DFT results

We ran PBE+U on MgV2F12 (I-42d) and found that its formation energy per atom is -3.01 eV/atom.
When tetragonal Ni-Ag-In compound Ni3AgIn4 (#123) (ordering with P4/mmm symmetry, 33% of pairs unlike) is calculated with AM05, the mean atomic volume is 16.2 Å^3/atom.
When orthorhombic Nb-Pt-Pd compound Nb2PtPd3 (#25) (-0.75% equibiaxial strain in (100)) is calculated with r²SCAN, the cell parameter a is 2.846 Å, the length of lattice vector b is 3.909 Å, the c-axis lattice parameter is 8.382 Å, the crystallographic density D_x is 12.47 g/cc, the avg. NN distance r_NN is 2.774 Å and the shortest Pt–X distance (X in the first shell) is 2.780 Å.
We ran r²SCAN on CrAu3 (I4/mmm) and found that its net magnetic moment μ is 1.08 μ_B/atom.
When tetragonal Br4 Ge1 (#121) (at 4.5 gigapascals) is calculated with rVV10, the mean atomic volume is 26.9 Å^3/atom. In the lab, Br4 Ge1 (P21/c) at ambient pressure shows a volume of 34.68 Å³/atom (93 K, diffraction).
We ran sX-LDA on hexagonal Al1 As3 B2 (#186) and found that its computed bandgap energy is 0.51 eV.
We ran rMS-RPBEl on monoclinic Mg3Al2P4 (magnesium aluminum phosphide) (#15) and found that its mean atomic volume is 20.5 Å^3/atom.
When monoclinic As1 P1 Te3 (#12) is calculated with HSE06+D3(BJ), the computed bandgap energy is 0.20 eV.